When BPO4 (C2) is calculated with DFT-LDA, the calculated smallest direct gap is 3.829 eV.
When Ni<sub>2</sub>CoMnB<sub>2</sub> (#42) is calculated with PET-OMat-S (machine-learned potential) (remark: without LO-TO splitting), the ω<sub>max</sub>(Γ) is 517 1/cm.
In the lab, unstrained BaTiO3 (P4mm) shows a smallest direct gap of 3.05 eV (298 K, optical absorption). We ran HSE06 hybrid DFT on tetragonal perovskite barium titanate (biaxial ε<sub>∥</sub> = +2%, (001) plane) and found that its calculated smallest direct gap is 3.393 eV.
When ZnCd<sub>2</sub>Te<sub>3</sub> (#8) (Imm2 site ordering) is calculated with GGA-PBEsol, the lattice parameter a is 7.781 angstrom, the b is 13.45 angstrom, the c is 4.472 angstrom, the ρ is 5.834 g cm⁻³ and the average nearest-neighbor distance is 2.689 angstrom.
We ran GGA-PBE on Ge2Si3 (Cm) (at 1 GPa) and found that its lattice parameter a is 13.03 angstrom, its b is 3.936 angstrom, its c is 9.629 angstrom, its ρ is 3.547 g cm⁻³, its average nearest-neighbor distance is 2.384 angstrom and its minimum distance from Si to its nearest neighbors is 2.355 angstrom.
When ScNaO2 (R-3m) is measured, the volume is 11.77 Å³/atom (diffraction). When O3-ScNaO<sub>2</sub> (#166) is calculated with GGA-PBEsol, the average volume per atom is 11.6 Å³ per atom.
We ran PBE+D3(BJ) on Mo<sub>3</sub>WTe<sub>8</sub> (#6) and found that its lattice parameter a is 6.314 angstrom, its b is 3.476 angstrom, its c is 13.35 angstrom, its ρ is 8.479 g cm⁻³, its average nearest-neighbor distance is 2.733 angstrom and its β (conventional cell) is 94.00 °.
We ran GGA-PBE on NbTaP<sub>2</sub> (#8) and found that its heat of formation is -0.98 eV/atom.
We ran GW (G0W0 from PBE) on SnGeO<sub>4</sub> (#14) and found that its calculated bandgap energy is 1.95 eV.
When SrTiO3 (Pm-3m) is measured, the refractive index is 2.49 (average index, visible). When SrTiO3 (cubic perovskite, Pm-3m) is measured, the electronic permittivity is 5.1 (single crystal, ellipsometry). When strontium titanate (SrTiO<sub>3</sub>) (#38) is calculated with GGA-PBEsol, the average ε<sub>∞</sub> is 6.246 and the mean long-wavelength refractive index is 2.499.
We ran GGA-PBE on Al<sub>4</sub>AsP<sub>3</sub> (#215) (+1.5% biaxial (111) strain at constant perpendicular cell length) and found that its elastic strain energy is 5.612 meV atom⁻¹ and its average of the two in-plane principal stresses (tension taken as positive) is 2.758 GPa.
We ran GGA-PBE on NbHfN<sub>2</sub> (#59) and found that its average volume per atom is 11.2 Å³ per atom.